{"formula": "SnZnSSe", "case": "2D form, uniaxial strain of +1% in the sheet plane, transverse to the shortest primitive vector", "xc": "PBEsol", "remark": "doubtful", "ionization energy [eV]": 4.9}
{"formula": "FeGeSi", "sg": "Fmmm", "case": "biaxially strained by -1.5% in the (001) plane", "xc": "PBEsol", "density of states within about 0.4 eV of the Fermi level [states/eV per atom]": 0.448, "largest spin moment on one atom [μB]": 1.083, "energy relative to the unstrained cell [meV/atom]": 7.389, "mean in-plane stress, positive in tension [GPa]": -6.180}
{"formula": "Li2ScTaRh4", "sg": "R-3m", "xc": "MS2", "calculated band gap [eV]": 0.0}
{"formula": "Hf3ZrTi2N6", "sg": "P-1", "case": "-0.8% biaxial strain in the (001) plane", "xc": "PET-OMat-S (machine-learned potential)", "energy relative to the unstrained cell [meV/atom]": 1.925, "mean in-plane stress, positive in tension [GPa]": -3.482}
{"formula": "Mo3SSe5", "sg": "P3m1", "xc": "PW91", "remark": "doubtful: it includes the strain energy of another functional's geometry", "energy of formation [eV/atom]": -0.5}
{"formula": "Hf₂Nb₂CrC₅", "sg": "R3m", "xc": "SevenNet-l3i5 (machine-learned potential)", "elastic constant C44 [GPa]": 173.4, "Poisson's ratio (Hill average)": 0.254, "longitudinal speed of sound in a polycrystal [km/s]": 6.893, "transverse speed of sound in a polycrystal [km/s]": 3.959, "elastic Debye temperature [K]": 583.1}
{"formula": "PbTiO₂S", "sg": "P4/mmm", "xc": "LDA", "energy of formation [eV/atom]": -2.0}
{"formula": "L12 AuCu₃", "sg": "Pm3̄m", "case": "uniaxial [001] strain of +3%, laterally clamped", "xc": "EAM (force field)", "remark": "without LO-TO splitting", "top optical phonon [cm-1]": 215}
{"formula": "Hg2SSe", "sg": "Cm", "case": "+2.4% biaxial strain in the (001) plane", "xc": "PBEsol", "longest distance from Se to its first shell of neighbours [Å]": 2.681, "strain normal to the (001) plane [%]": -3.125}
{"formula": "CdAl", "sg": "R3̄m", "xc": "optB88-vdW", "density of states within about 0.2 eV of the Fermi level [states/eV per atom]": 0.380, "mean Fermi velocity [10⁵ m/s]": 12.94}
{"formula": "RhCo", "sg": "R3̄m", "xc": "PBE", "lattice constant a [Å]": 2.642, "lattice constant c [Å]": 12.70, "density [g/cm³]": 10.50, "mean distance to the nearest neighbour [Å]": 2.609}
{"formula": "rock-salt CsF", "sg": "Fm-3m", "experiment": "a = 6.01 Å (rock-salt, 298 K), density 4.64 g/cm³ (single crystal)", "xc": "PBEsol", "lattice constant a [Å]": 5.979, "density [g/cm³]": 4.720, "mean distance to the nearest neighbour [Å]": 2.990}
{"formula": "Al₂NP", "sg": "P3m1", "case": "biaxially strained by +2% in the (0001) plane", "xc": "PET-MAD-S 1.6 (machine-learned potential)", "energy relative to the unstrained cell [meV/atom]": 7.950, "mean in-plane stress, positive in tension [GPa]": 4.080}
{"formula": "SnSiSSe₃", "case": "2D form, using the SnGeSSe₃ cell parameters", "xc": "revPBE", "remark": "doubtful", "ionization energy [eV]": 6.0}
{"formula": "MgTiO3", "sg": "R-3", "case": "on the lattice of MgSnO3", "experiment": "unstrained MgTiO3 (R-3): band gap 3.7 eV (298 K)", "xc": "PBE", "calculated smallest direct gap [eV]": 3.454}
{"formula": "SiGe₂N₄", "sg": "I4̄2d", "case": "biaxially strained by -0.5% in the (001) plane", "xc": "HSE06@PBE", "calculated smallest direct gap [eV]": 4.292}
{"formula": "full-Heusler Co₂FeIn", "xc": "SevenNet-0 (machine-learned potential)", "shear modulus (Hill average) [GPa]": 43.15, "Young's modulus (Hill average) [GPa]": 120.6, "elastic constant C11 [GPa]": 236.5, "elastic constant C12 [GPa]": 177.5, "elastic constant C44 [GPa]": 55.68, "Poisson's ratio (Hill average)": 0.398}
{"formula": "CsCa4AsO3", "sg": "P-6m2", "xc": "r2SCAN", "mean electron mass [m_e]": 0.42}
{"formula": "TaVC2", "sg": "P4/mmm", "case": "on the lattice of TaNbC2", "xc": "PET-OMat-S (machine-learned potential)", "bulk modulus [GPa]": 202}
{"formula": "MgB₂TiO₆", "sg": "R3̄", "xc": "SevenNet-0 (machine-learned potential)", "shear modulus (Hill average) [GPa]": 70.39, "Young's modulus (Hill average) [GPa]": 178.2, "elastic constant C11 [GPa]": 291.9, "elastic constant C12 [GPa]": 91.78, "elastic constant C13 [GPa]": 63.67, "elastic constant C33 [GPa]": 169.6}
{"formula": "CdV₂O₆", "sg": "Fm3̄m", "case": "under 20 GPa", "experiment": "CdV2O6 (C2/m) at ambient pressure: volume 12.01 Å³/atom (diffraction)", "xc": "LDA", "volume [Å³/atom]": 10}
{"formula": "Ga₂PN", "sg": "P4̄m2", "case": "under 2 GPa", "xc": "WC", "lowest optical phonon at the zone centre (negative if imaginary) [cm⁻¹]": 120.1}
{"formula": "InZnAlO₄", "sg": "R3m", "xc": "PET-MAD-S 1.6 (machine-learned potential)", "volume [Å³/atom]": 12}
{"formula": "MnCoNi2", "sg": "F-43m", "xc": "AM05", "calculated band gap [eV]": 0.0}